Simulation summary

DFT-PBEsol predicts that a (1 1 0) slab of cadmium selenide in Fm-3m (16.0 Å thick) has an average nearest-neighbor distance of 2.730 angstrom, a slab thickness d between the centres of the outermost atoms of 14.10 angstrom and a shortest nearest-neighbor distance of 2.676 angstrom.

PBE+D3(BJ) gives Bi_Se in ordered W0.25Mo0.75S1.5Se0.5 in Pmm2 (1 of 4 replaced) an energy of substitution of 2.09 eV.

DFT-PBEsol gives a (0 0 1) slab of C54-titanium disilicide (6.4 Å thick) an E_vac − E_F of 3.83 eV. Experiment gives TiSi2 (Fddd) a work function of 4 eV (approximate mid-value of reported values).

DFT-PBEsol gives neutral Vac_Sc (site 1 of 2) in Sc2In3AlN6 in Pm (24-site supercell, all Δμ = 0 relative to the elemental phases) (remark: doubtful) an E_f of 8.55 eV.

r2SCANh predicts that Ga_Al (site 4 of 5) in In2Al5AsSb6 in P1 (1 of 10 replaced) has a computed largest energy gap near the Fermi level of 1.427 eV and a computed E_gap (HOMO-LUMO) of 1.427 eV.

MACE-MPA-0 (machine-learned potential) gives Dy2TaNbO8 in P2 a mean atomic volume of 12.6 Å³ per atom.

PBE+D3(BJ) gives Br_Se (site 2 of 3) in HfSnSSe3 in P3m1 (Br doping level: 8.33%) a cell length a of 3.736 angstrom, a lattice constant c of 12.09 angstrom, an average distance from the impurity site to the 3 nearest atoms of 2.796 angstrom and a relative variation of the volume per atom of -0.108 %.

DFT-PBE predicts that the (110) surface of YScN2 in P4/mmm (7.1 Å film) has a surface energy of 0.96 J/m^2.

PW91 gives a (010) surface slab of ordered Ta0.5Nb0.5 (~14 Å thick ({110} of the parent cubic lattice), outermost Nb replaced by Ti) a density of states within about 0.2 eV of the Fermi energy of 1.520 states/eV per atom.

HSE06@PBE gives AgLiCl2 in R-3m a computed minimum direct energy gap of 4.591 eV.

DFT-PBEsol gives Sn_As in K2GeAs2 in C2/c (1 of 12 replaced) (remark: doubtful: it includes the strain energy of another functional's geometry) an energy of substitution of 1.20 eV.

DFT-PBEsol predicts that a (11-20) surface slab of PdAu (~7 Å thick ({110} of the parent cubic lattice), outermost Pd replaced by Pt) (remark: doubtful) has a density of states within about 0.2 eV of the Fermi energy of 1.000 states/eV per atom.

r2SCAN+rVV10 gives neutral S_i in ordered Hf0.5Zr0.5S2 in P2/m (24-site supercell, all Δμ = 0 relative to the elemental phases) (remark: doubtful: it includes the strain energy of another functional's geometry) an E_f of 1.39 eV.

PBE+D3(BJ) predicts that a sheet of BiSbTe3 in P21/m (1 layer) has an energy of cleavage of 0.46 J/m^2.

PET-MAD-S 1.6+D3(BJ) (machine-learned potential) gives Sn3S5Se in Cm a bulk modulus K of 39 GPa.

HSE06@PBE gives TeSe8 in P1 a computed VBM–CBM gap of 1.48 eV.

DFT-PBEsol predicts that InGaB2N4 in I-4 has a cell length a of 4.309 angstrom, a lattice constant c of 7.684 angstrom, a crystallographic density D_x of 6.102 g cm⁻³, an average nearest-neighbor distance of 1.713 angstrom and an average nearest-neighbor distance around In (CN = 4) of 2.097 angstrom.

DFT-PBE predicts that the (010) surface of NbW4 in Fmmm (6.7 Å film) has a density of states within about 0.2 eV of the Fermi energy of 0.877 states/eV per atom.

DFT-PBEsol predicts that C_N (next to 1 Al and 3 B) in AlBN2 in P3m1 (biaxial ε_∥ = -1% on (0001), 25% C) has a cell length a of 2.823 angstrom, a lattice constant c of 4.822 angstrom, an average distance from the impurity site to the 4 nearest atoms of 1.815 angstrom and a relative variation of the volume per atom of 2.983 %.

DFT (LDA) predicts that neutral Vac_S in a sheet of zirconium disulfide (simulation box of 36 atoms) has a computed largest energy gap near the Fermi level of 1.150 eV and a computed E_gap (HOMO-LUMO) of 0.000 eV.

HSE06@PBE gives a (11-20) slab of Al2CS in P3m1 (8.6 Å thick) a valence band maximum below the vacuum level of 5.22 eV.

PBEsol+D3 gives a sheet of SnSSe in P63mc (2 layers) (remark: doubtful) an EA of 5.47 eV.

HSE06@PBE gives baddeleyite-type TaNO a computed minimum direct energy gap of 3.506 eV. In the lab, it shows a smallest direct gap of 2.67 eV (powder, optical).

MS2 gives BiFe2AlO6 in R3 a largest atomic spin magnetic moment of 3.942 μ_B.